Simulation summary

When neutral antisite mercury on the cadmium sublattice (HgCd) (site 3 of 6) in rhombohedral HgCd₆Se₇ [R3m] (supercell size: 42 atoms, reference: pure elements) is calculated with r2SCAN+SOC (remark: doubtful: it includes the strain energy of another functional's geometry), the formation enthalpy is 1.0 eV. When the (111) facet of cubic Rh₆Ca₂B [Fm3̄m] (9.3 Å thick) is calculated with r2SCAN+rVV10, the surface energy per unit area is 1.9 J m-2. When orthorhombic Ga₅P₂Sb₃ [Imm2] is calculated with HLE16, the computed band-gap energy is 0.3 eV. When GaP0.40Sb0.60 (alloy, zinc blende, F-43m) is measured, the band gap is 1.04 eV (film, 300 K, spectroscopic ellipsometry). When neutral antisite selenium on the aluminum sublattice (SeAl) in orthorhombic AlCrSe₃ [Cmc2₁] (supercell size: 30 atoms, reference: pure elements) is calculated with HSE06 (remark: doubtful: it includes the strain energy of another functional's geometry), the formation enthalpy is 4.2 eV. When cubic ZnTi₃ [Pm3̄m] is calculated with PBEsol, the density of states within about 0.4 eV of the Fermi energy is 1.173 states/eV per atom. When lithium substituting for molybdenum (LiMo) in orthorhombic MoO₃ (dopant: Li, 12.5%) is calculated with HSE06, the computed HOMO-LUMO energy gap ΔEHL is 1.213 eV, the net μ_spin per cell is 1 Bohr magnetons and the largest on-site spin moment is 0.711 Bohr magnetons. When a film with its surfaces parallel to the (010) planes of CuAg₅ (film thickness ca. 8 Å, Miller–Bravais indices {11-20} in the hexagonal parent, Au substitution at the outermost Ag positions) is calculated with HSE06, the computed band-gap energy is 0.0 eV. We ran r²SCAN on phosphorus substituting for sulfur (PS) (site 2 of 2) in monoclinic In₂Ag₂S₃Te [C2] (1 in every 12 substituted) and found that its net μ_spin per cell is 1 Bohr magnetons and its largest on-site spin moment is 0.284 Bohr magnetons. When a neutral platinum vacancy (VPt) in monoclinic Au₃Pt [C2/m] (Pt-rich limit, 32-atom supercell) is calculated with r2SCAN+SOC (remark: doubtful: it includes the strain energy of another functional's geometry), the formation enthalpy is 0.5 eV. When tetragonal NiO [P4₂/mmc] is calculated with r2SCAN-L, the computed band-gap energy is 0.0 eV. When NiO (NaCl type, Fm-3m) is measured, the band gap is 4.0 eV. We ran BEEF-vdW on neutral antisite gallium on the antimony sublattice (GaSb) (site 2 of 3) in monoclinic AlGa₄As₂Sb₃ [Cm] (supercell size: 30 atoms, reference: pure elements) (remark: doubtful: it includes the strain energy of another functional's geometry) and found that its formation enthalpy is 1.0 eV. We ran r²SCAN on a neutral Cu vacancy in TaRhCuGa [F-43m] (32-atom cell) and found that its average outward breathing displacement of the defect's nearest neighbours is -0.061 angstrom and its maximum atomic displacement in the host lattice is 0.110 angstrom. When mercury substituting for aluminum (HgAl) in chalcopyrite AlCuSe₂ [I4̄2d] (1 in every 8 substituted) is calculated with LDA (remark: doubtful: it includes the strain energy of another functional's geometry), the energy of substitution is 2.0 eV. We ran r2SCAN+D3(BJ) on the (100) facet of tetragonal Y₄CS₃ [I4/mmm] (8.1 Å thick) and found that its electron work function is 2.3 eV. When lead substituting for bismuth (PbBi) in a sheet of BiZnMg (1 in every 8 substituted) is calculated with PBEsol (remark: doubtful), the electron work function is 3.9 eV. When cobalt substituting for iron (CoFe) in orthorhombic FeUSi [Pnma] (1 in every 8 substituted) is calculated with LDA (remark: doubtful: it includes the strain energy of another functional's geometry), the energy of substitution is 0.0 eV.